1. Cu2MnGeO4 in Pc: PBE+U mean atomic volume 14.2 Å3/atom
2. rocksalt indium mononitride in #225: PBE mean atomic volume 13.2 Å3/atom [experiment: InN (P63mc): volume 15.39 Å³/atom (diffraction)]
3. ZnO in F-43m: PET-OMat-S (machine-learned potential) mean atomic volume 12.4 Å3/atom [experiment: ZnO (P63mc): volume 11.80 Å³/atom (diffraction)]
4. tetragonal Co5NiTi4 in #123, +0.5% biaxial strain parallel to (110): PET-OMat-S (machine-learned potential) mean atomic volume 12.8 Å3/atom
5. W2MoO9 in Cmmm, at 7.5 GPa: RPBE mean atomic volume 14.8 Å3/atom
6. orthorhombic CaO6PbTi2 in #25: PBEsol mean atomic volume 12.7 Å3/atom
7. zincblende cadmium monosulfide in #216: r²SCAN mean atomic volume 25.3 Å3/atom [experiment: volume 24.81 Å³/atom (diffraction)]
8. SrCaPbTiO6 in I-4, -0.75% biaxial strain in the (001) plane: PBEsol mean atomic volume 12.6 Å3/atom
9. 14H-carborundum, -1.5% biaxial strain parallel to (10-10): EDIP (force field) mean atomic volume 10.2 Å3/atom [experiment: unstrained SiC (P3m1): volume 10.35 Å³/atom (diffraction)]
10. NiAs-type MoN in P63/mmc: PBE+D3(BJ) mean atomic volume 9.9 Å3/atom [experiment: MoN (P63mc): volume 10.01 Å³/atom (diffraction)]
11. orthorhombic antimony selenide iodide (SbSeI) in #62, +2.4% biaxial strain parallel to (100): PET-OMAD-S+D3(BJ) (machine-learned potential) mean atomic volume 28.8 Å3/atom [experiment: unstrained SbSeI (Pnma): volume 31.15 Å³/atom (diffraction)]
12. tiemannite (mercury(II) selenide), +4.5% biaxial strain parallel to (001): r²SCAN mean atomic volume 30.1 Å3/atom [experiment: unstrained HgSe (F-43m): volume 28.15 Å³/atom (diffraction)]